{"compound": "MgHg2ZnTe4", "space_group": "No. 156", "method": "DFT-PBEsol", "volume [Å³/atom]": 33}
{"compound": "ordered Si0.5Ge0.5", "space_group": "No. 187", "method": "GFN1-xTB (tight binding)", "volume [Å³/atom]": 23}
{"compound": "Pb3Se4", "space_group": "C2/m", "method": "DFT-HSE06", "volume [Å³/atom]": 30}
{"compound": "AuAgCu", "space_group": "I4mm", "method": "DFT-PBEsol", "volume [Å³/atom]": 15}
{"compound": "WMo3SSe7", "space_group": "No. 156", "system": "under 6 GPa pressure", "method": "rVV10", "volume [Å³/atom]": 19}
{"compound": "ordered Sc0.75In0.25N", "space_group": "No. 221", "system": "ε_[111] = -3%, uniaxial", "method": "DFT-PBEsol", "volume [Å³/atom]": 11}
{"compound": "Ta5Ge", "space_group": "No. 10", "method": "DFT-HSE06", "volume [Å³/atom]": 17}
{"compound": "MnS2", "space_group": "R-3m", "method": "rVV10", "volume [Å³/atom]": 19, "experiment": "MnS2 (Pa-3): volume 18.76 Å³/atom (diffraction)"}
{"compound": "LaSn2", "space_group": "No. 227", "method": "DFT-HSE06", "volume [Å³/atom]": 29}
{"compound": "Mg5ZnO6", "space_group": "No. 187", "system": "under 2 GPa pressure", "method": "DFT-PBEsol", "volume [Å³/atom]": 11}
{"compound": "Ni4CdSb", "space_group": "No. 12", "method": "DFT-r2SCAN", "volume [Å³/atom]": 13}
{"compound": "ordered Ba0.25Ca0.75Si2", "space_group": "No. 155", "method": "DFT (LDA)", "volume [Å³/atom]": 21}
{"compound": "ordered Hg0.6Zn0.4Se", "space_group": "No. 44", "method": "PET-MAD-S 1.6 (machine-learned potential)", "volume [Å³/atom]": 27}
{"compound": "NbV2B6", "space_group": "P6/mmm", "method": "PET-OMAD-S (machine-learned potential)", "volume [Å³/atom]": 8}
{"compound": "LuSH", "space_group": "No. 194", "method": "DFT-HSE06", "volume [Å³/atom]": 14}
{"compound": "ordered Pt5Sn0.5Ge0.5", "space_group": "No. 2", "method": "DFT-r2SCAN", "volume [Å³/atom]": 16}
{"compound": "cubic double perovskite Sr2AlNbO6", "system": "biaxial ε∥ = +3%, (111) plane", "method": "DFT-r2SCAN", "volume [Å³/atom]": 12}
{"compound": "InSnSb", "space_group": "No. 186", "method": "HSEsol+SOC", "volume [Å³/atom]": 28}
{"compound": "Y2PdSn", "space_group": "No. 38", "method": "DFT-r2SCAN", "volume [Å³/atom]": 25}
{"compound": "ilmenite-type NiTiO3", "system": "ε_[1-100] = +4.5%, uniaxial", "method": "PET-OMat-S (machine-learned potential)", "remark": "not the ground state", "volume [Å³/atom]": 11, "experiment": "unstrained NiTiO3 (R-3): volume 10.11 Å³/atom (diffraction)"}
{"compound": "ordered CdTe0.25Se0.75", "space_group": "No. 215", "method": "DFT (LDA)", "volume [Å³/atom]": 28}
{"compound": "La2PdZnAs2O2", "space_group": "No. 115", "method": "DFT-r2SCAN", "volume [Å³/atom]": 19}
{"compound": "RbNaMg2P2", "space_group": "No. 99", "method": "SG4", "volume [Å³/atom]": 25}
{"compound": "W2PtNi", "space_group": "No. 25", "method": "DFT-HSE06", "volume [Å³/atom]": 14}